| compound | symmetry | system | method | remark | result | measured |
|---|---|---|---|---|---|---|
| Li2Ba2BiAs | No. 187 | - | PBEsol | - | computed energy band gap 0.61 eV | - |
| Rh2PdAuNi4Ge4 | No. 107 | (001)-plane biaxial strain: +0.8% | r2SCAN+SOC | - | atomic volume 13.5 Å3/atom | - |
| InAl3As2Sb2 | No. 160 | (0001)-plane biaxial strain: +1.5% | HSE06 | - | computed energy band gap 1.04 eV | - |
| MgBe3Te4 | P-43m | - | LDA | - | ⟨ε∞⟩ 7.054; long-wavelength refractive index n∞ averaged over polarisation directions 2.656; birefringence (ne − no) 0.000 | - |
| D019 Fe3Ga | - | +0.8% [0001] uniaxial strain | PBEsol | - | atomic volume 11.6 Å3/atom | unstrained Fe3Ga (Pm-3m): volume 12.45 Å³/atom (diffraction) |
| LaO | Fm-3m | - | HSE06 | doubtful | N(E) within ~0.4 eV of EF 0.314 states/eV per atom | - |
| TiIn3N4 | Pm | - | r2SCAN-L | - | atomic volume 15.2 Å3/atom | - |
| ScCo2Al | No. 225 | at the lattice parameters of ScCo2Sn | HSE06 | - | computed energy band gap 0.00 eV | - |
| BeZn3S4 | P-43m | - | PBEsol | - | ⟨ε∞⟩ 5.888; long-wavelength refractive index n∞ averaged over polarisation directions 2.426; birefringence (ne − no) 0.000 | - |
| Mg2AgInTe4 | I-42m | - | HSE06 | - | E_f -0.72 eV per atom | - |
| GdCuO2 | No. 194 | at 3 gigapascals | PBEsol | - | net spin moment 1.75 μB/atom | - |
| BaZrSi2O7 | No. 5 | - | HSE06 | - | computed minimum direct band gap 6.278 eV | - |
| HgSc4As4Se | R3m | -3% uniaxial strain along [11-20] | SevenNet-l3i5 (machine-learned potential) | - | atomic volume 29.3 Å3/atom | - |
| cubic YOH | No. 216 | - | r2SCAN+D3(BJ) | - | ⟨ε∞⟩ 4.394; long-wavelength refractive index n∞ averaged over polarisation directions 2.096; birefringence (ne − no) 0.000 | - |
| BaMnGa2Ge | No. 123 | - | HSE06 | - | c33 234.7 GPa; c44 43.41 GPa; polycrystalline Poisson's ratio ν (Hill average) 0.209; speed of sound (longitudinal, polycrystalline) 5.016 km s⁻¹; S-wave velocity of the polycrystalline material 3.041 km s⁻¹; Debye temperature derived from elastic moduli 366.0 K | - |
| Pd4Te7Se | P3m1 | - | PBEsol | - | E_f -0.36 eV per atom | - |